First-principles data

- Ga2Al2P3Sb (P3m1): hybrid DFT (HSE06) calculated VBM–CBM gap 0.5 eV
- CuInSeS (Pm, #6), m/n superlattice, m = 2, n = 2: B1WC calculated VBM–CBM gap 0.8 eV; vs experiment: CuInSeS (alloy, I-42d): band gap 1.2 eV
- NaYbSe2 (P63/mmc, #194): Hartree-Fock (remark: 4f levels left out) calculated VBM–CBM gap 8.6 eV; vs experiment: NaYbSe2 (R-3m): band gap 1.9 eV (optical absorption)
- BaMg2Co (Cmcm, #63): DFT (r2SCAN) calculated VBM–CBM gap 0.0 eV
- B2AsP (P-4m2), 2 + 2 superlattice: hybrid DFT (HSE06) calculated VBM–CBM gap 1.6 eV
- AuAg (R-3m, #166): vdW-DF-C09 calculated VBM–CBM gap 0.0 eV
- AgAuGa2S4 (P2221, #17), m/n superlattice, m = 2, n = 2: PBE0 calculated VBM–CBM gap 2.1 eV
- InBiV2O8 (I-4, #82), m/n superlattice, m = 1, n = 1: mBJ calculated VBM–CBM gap 2.3 eV
- Ba4Pt2AuZn (P-6m2): DFT (PBEsol) calculated VBM–CBM gap 0.0 eV
- Li3AgH4Se4 (P2): hybrid DFT (HSE06) calculated VBM–CBM gap 3.3 eV
- Ti4Ga2GeC (P-3m1, #164), m/n superlattice, m = 1, n = 1: MS2 calculated VBM–CBM gap 0.0 eV
- IrPb2 (Fm-3m, #225): DFT (r2SCAN) calculated VBM–CBM gap 0.0 eV